Crystal & Space group & Case & Theory & Remark & Result & experiment \\
\hline
rhombohedral potassium magnesium hydride (K$_{4}$MgH$_{6}$) & R$\bar{3}$c & - & r²SCAN+rVV10 & - & density 1.57 g/cm³; energy above competing phases 28 meV/atom; cohesive energy 2.10 eV/atom & - \\
hexagonal gold scandium oxide (AuScO$_{2}$) & P6$_{3}$/mmc & - & HSE06 & - & net magnetic moment 0.0 μB/atom & - \\
orthorhombic intermetallic Ca$_{3}$Au & Pnma & - & r2SCAN & - & density 4.00 g/cm³; cohesive energy 2.92 eV/atom; states at Fermi level 0.87 per eV per atom & - \\
monoclinic PtI$_{3}$Cl & Cc & - & r²SCAN+rVV10 & - & formation energy -0.2 eV/atom & - \\
trigonal lithium ruthenium chloride (LiRu$_{2}$Cl$_{6}$) & P$\bar{3}$1m & - & r2SCAN & - & largest atomic moment 0.38 μB; magnetisation 0.06 T; size of the spin polarisation at Fermi level 100 %; lead of parallel spins over the best other order 2 meV per magnetic atom & - \\
LaFe3Ni2 & P6/mmm & - & r2SCAN & - & volume 15 Å³/atom & - \\
elpasolite Rb2NaYF6 & Fm-3m & - & r²SCAN+rVV10 & - & volume 17 Å³/atom & volume = 17.59 Å³/atom (diffraction) \\
orthorhombic lanthanum manganese cobalt silicide (La$_{2}$MnCo$_{3}$Si$_{4}$) & C222 & - & r2SCAN & - & largest atomic moment 3.06 μB; magnetisation 0.05 T; size of the spin polarisation at Fermi level 4 %; lead of parallel spins over the best other order 7 meV per magnetic atom & - \\
CsNa2As & Fm-3m & - & r2SCAN & - & net magnetic moment 0.0 μB/atom & - \\
monoclinic zirconium niobium nitride (Zr$_{3}$Nb$_{2}$N$_{6}$) & C2/m & - & r2SCAN & - & density 6.80 g/cm³; energy above competing phases 84 meV/atom; cohesive energy 6.89 eV/atom; states at Fermi level 0.32 per eV per atom & - \\
hexagonal intermetallic TiPd$_{2}$Zn & P6$_{3}$/mmc & - & r2SCAN & - & volume 16 Å³/atom & - \\
TlSe-type InKS$_{2}$ & I4/mcm & - & HSE06 & - & calculated band gap 3.2 eV & - \\
tetragonal ZnLa$_{2}$O$_{2}$Cl$_{4}$ & P$\bar{4}$m2 & - & r²SCAN+rVV10 & - & volume 21 Å³/atom & - \\
cubic intermetallic LuMn$_{3}$Rh$_{4}$ & Im$\bar{3}$m & - & r2SCAN & - & calculated band gap 0.0 eV & - \\
Cs2Ag2F9 & I-42m & - & r2SCAN & - & density 4.30 g/cm³; cohesive energy 2.89 eV/atom & - \\
hexagonal barium mercury silicide (BaHgSi) & P6$_{3}$/mmc & - & r²SCAN+rVV10 & - & density 7.02 g/cm³; energy above competing phases 26 meV/atom; cohesive energy 3.11 eV/atom; states at Fermi level 0.18 per eV per atom & - \\
rhombohedral CsTe$_{2}$O$_{6}$ & R$\bar{3}$m & - & r2SCAN & - & calculated least direct gap 0.96 eV & band gap = 1.36 eV (powder, diffuse reflectance) \\
cubic palladium mercury telluride (Pd$_{2}$HgTe) & Fm$\bar{3}$m & - & r²SCAN+rVV10 & - & volume 19 Å³/atom & - \\
Yb2LuNbO6 & R3 & - & DD-r²SCANH with spin-orbit coupling & - & calculated band gap 0.7 eV & - \\
tetragonal intermetallic U$_{2}$Co$_{2}$In & P4/mbm & - & r2SCAN & - & largest atomic moment 1.90 μB; magnetisation 0.39 T; size of the spin polarisation at Fermi level 39 % & - \\
rhombohedral nickel tin sulfide (NiSnS$_{3}$) & R3c & - & r2SCAN & - & cohesive energy 3.72 eV/atom & - \\
UGeP & P4/nmm & - & r2SCAN & the crystal is unstable & energy given off in reacting with ice 3.57 eV per molecule & - \\
orthorhombic calcium rhodium phosphide (CaRh$_{4}$P$_{2}$) & Cmmm & - & r²SCAN+rVV10 & - & formation energy -0.8 eV/atom & - \\
K2Mn7S8 & C2 & - & r2SCAN & - & density 2.74 g/cm³; energy above competing phases 45 meV/atom; cohesive energy 3.99 eV/atom & - \\
BaNiC2 & P4/mmm & - & r²SCAN+rVV10 & - & volume 21 Å³/atom & - \\
spinel manganese ferrite & - & start: r²SCAN & DFT (r²SCAN) & - & band gap of the r2SCAN run from which G0W0 starts 0.15 eV & - \\
monoclinic radium praseodymium cobalt oxide (Ra$_{6}$Pr$_{2}$Co$_{4}$O$_{15}$) & Cc & - & r2SCAN & 4f levels left out & calculated least direct gap 0.81 eV & - \\
monoclinic magnesium metaphosphate & C2/c & - & r²SCAN+rVV10 & - & net magnetic moment 0.0 μB/atom & - \\
triclinic Fe$_{4}$O$_{3}$H$_{3}$Cl$_{5}$ & P1 & transition: Néel & r²SCAN disordered spins, mean field & - & mean-field Néel temperature from disordered spins 54 K & - \\
monoclinic PtCs$_{4}$CN$_{2}$ & Cm & - & r2SCAN & - & volume 32 Å³/atom & - \\
Li5AsF2 & P4/nmm & - & r2SCAN & - & density 2.68 g/cm³; cohesive energy 3.48 eV/atom & - \\
monoclinic SiI$_{2}$Cl & C2/m & - & rev-vdW-DF2 & - & density 3.51 g/cm³; energy above competing phases 21 meV/atom & - \\